Simulation summary

With HSE, we obtain for La3ZnN3 in No. 123 a near-Fermi-level density of states (DOS, window half-width ≈ 0.2 eV) of 0.318 states/eV per atom. Calculations on monoclinic WO3 in No. 14 with GGA-PBEsol yield a lowest optical phonon frequency at Γ (imaginary shown as negative) of 26.29 cm^-1. Calculations on Cs3RbSe2 in P-4m2 with GGA-PBEsol yield a lowest optical phonon frequency at Γ (imaginary shown as negative) of 37.83 cm^-1, a direction-averaged optical dielectric constant of 3.614 and a long-wavelength refractive index n_∞ averaged over polarisation directions of 1.901. With GGA-PBEsol, we obtain for zircon-type BNbO4 a ΔH_f of -2.72 eV/atom. With r²SCAN, we obtain for ordered Cs0.5K0.5GeF3 in No. 6 (remark: without LO-TO splitting) a highest phonon wavenumber at q = 0 (without LO–TO splitting) of 566 cm^-1. With GFN1-xTB (tight binding), we obtain for GaAl4As5 in I-4 a B_0 of 65 GPa. Calculations on CdZn2SeTe2 in No. 3 with DD-PBE0 yield a calculated bandgap energy of 0.71 eV. With r²SCAN, we obtain for BaMgAu2Al2 in No. 164 a phonon resistivity ρ_ph perpendicular to c at room temperature of 9.539 uOhm cm, a phonon-limited electrical resistivity ρ_c at room temperature of 425.1 uOhm cm, an electron-phonon interaction constant lambda of 0.347 and a conduction-electron mean free path at room temperature of 11.85 nm. Calculations on TaRh2Zn in No. 139 with PET-OMat-S (machine-learned potential) yield a lowest optical phonon frequency at Γ (imaginary shown as negative) of 123.1 cm^-1. Calculations on luzonite-type In0.25Ga0.75N (under uniaxial strain of +1% in the [110] direction) with MN15-L yield a calculated bandgap energy of 1.23 eV. When In0.25Ga0.75N (alloy, wurtzite, P63mc) is measured, the band gap is 2.71 eV (film, spectroscopic ellipsometry). Calculations on CsRb2MgBr5 in No. 71 (biaxially strained by +1.5% in the (100) plane, cell otherwise fixed) with r²SCAN yield a calculated minimum vertical band gap of 4.452 eV. Calculations on CsKBaMnBr6 in No. 156 with MACE-MPA-0 (machine-learned potential) yield a ΔH_f of -1.74 eV/atom. With PET-OMat-S (machine-learned potential), we obtain for InGa4P5 in R3m a V/N of 22.0 Å3/atom. With r²SCAN, we obtain for Zr2CSb in R-3m a near-Fermi-level density of states (DOS, window half-width ≈ 0.2 eV) of 0.521 states/eV per atom, a Fermi velocity averaged over the Fermi surface of 5.216 10⁵ m/s, an orientationally averaged unscreened plasma frequency of 4.890 eV, a Drude ħω_p (ab-plane component) of 5.571 eV, a ħω_p,c of 3.110 eV and a product of resistivity and electron mean free path, averaged over directions of 12.18 10⁻¹⁶ Ω m². With MACE-MPA-0 (machine-learned potential), we obtain for Pb3ZrTi2O9 in P4mm (remark: without LO-TO splitting) a highest phonon wavenumber at q = 0 (without LO–TO splitting) of 884 cm^-1. Calculations on Ca2HfS4 in No. 139 with MACE-MPA-0 (machine-learned potential) yield a ΔH_f of -1.70 eV/atom.